DFT results

1. orthorhombic Mg₂Ti₃O₈ [Pmn2₁, No. 31]: r²SCANh calculated min. direct gap 4.37 eV, calculated density 3.79 g/cc, energy relative to competing phases 35 meV atom⁻¹
2. Ni3Ga4Ge4 [P-43m]: r2SCAN meta-GGA E_form -0.18 eV atom⁻¹
3. orthorhombic RaSiO₃ [P2₁2₁2₁, No. 19]: r2SCAN meta-GGA magnetic moment 0.00 μ_B/atom
4. cubic Lu₂W₃O₁₂ (lutetium tungstate) [Ia-3d, No. 230]: r²SCANh calculated min. direct gap 5.99 eV, calculated density 5.82 g/cc, energy relative to competing phases 48 meV atom⁻¹
5. triclinic Cu₄B₉Se₉ [P-1, No. 2]: r²SCANh E_form -0.23 eV atom⁻¹
6. beta-Ca₃Al₂N₄(100) surface: r2SCAN meta-GGA surface energy per unit area 1.14 J m-2
7. orthorhombic Mg₂CdIn₆Ge₃P₁₂ [I222, No. 23]: r2SCAN meta-GGA bulk elastic modulus 70 GPa
8. tetragonal Cs₂Rb₄Mn₂O₅(101) surface [P4₂/mnm, No. 136]: r²SCAN+U surface energy per unit area 0.28 J m-2
9. cubic K₄Ni₃Si₁₂P₈ [Pm-3n, No. 223]: r2SCAN meta-GGA bulk elastic modulus 80 GPa
10. orthorhombic NiPd₃O₆ [Pbam, No. 55]: r²SCAN+U calculated bandgap energy 0.37 eV
11. tetragonal Zn₁₀GeSi₈As₁₆Te₄ [I-4, No. 82]: r²SCANh calculated bandgap energy 1.79 eV
12. rhombohedral Cu₉Cd₃SnAs₃S₁₃ [R3, No. 146]: r2SCAN meta-GGA magnetic moment 0.00 μ_B/atom
13. orthorhombic GeO₂ (germania) [Pbca, No. 61]: r2SCAN meta-GGA calculated density 5.99 g/cc, energy relative to competing phases 62 meV atom⁻¹, cohesion energy 4.94 eV atom⁻¹; vs lab value: GeO2 (phase not stated): density 4.28 g/cm³; GeO2 (tetragonal, P42/mnm): cohesive energy 4.9919 eV per atom (0 K)
14. hexagonal Rh₃PbGe₂ [P-62m, No. 189]: r2SCAN meta-GGA magnetic moment 0.00 μ_B/atom
15. orthorhombic HfZrAl₅Si [Pmm2, No. 25], spin-orbit: if heavy: the bands' velocities (r²SCAN, with PBEsol's spin-orbit correction) ħω_p (r²SCAN) 3.50 eV
16. hexagonal RbB₄N₄ [P-6m2, No. 187]: r²SCAN+rVV10 cell volume per atom 18.1 A^3/atom
17. orthorhombic Na₂S₃ (sodium trisulfide) [Pnma, No. 62]: DD-r²SCANH calculated bandgap energy 2.81 eV
18. monoclinic RuPtSb₆ [C2/m, No. 12]: r²SCAN+rVV10 calculated density 8.41 g/cc, energy relative to competing phases -33 meV atom⁻¹, cohesion energy 4.04 eV atom⁻¹
19. hexagonal Th₅In₃B [P6₃/mcm, No. 193]: DFT (PBEsol) magnetic moment 0.00 μ_B/atom
20. monoclinic ReRuOs [P2₁/m, No. 11]: r2SCAN meta-GGA calculated density 18.83 g/cc, energy relative to competing phases 5 meV atom⁻¹, cohesion energy 7.41 eV atom⁻¹, N(EF) 0.63 per eV per atom
21. orthorhombic ZnAlSbTe [I2₁2₁2₁, No. 24]: r2SCAN meta-GGA cell volume per atom 29.1 A^3/atom
22. monoclinic Zn₃TeSe₂ [Cc, No. 9]: strained cells' levels (r²SCAN, without spin-orbit coupling) deformation potential constant E1 for electrons 6.6 eV
23. DyMg3 [Fm-3m]: r2SCAN meta-GGA (remark: 4f moments left out) magnetic moment 0.00 μ_B/atom
24. orthorhombic LaC₂ (lanthanum dicarbide) [Immm, No. 71]: r2SCAN meta-GGA cell volume per atom 16.4 A^3/atom; vs lab value: LaC2 (I4/mmm): volume 16.95 Å³/atom (diffraction)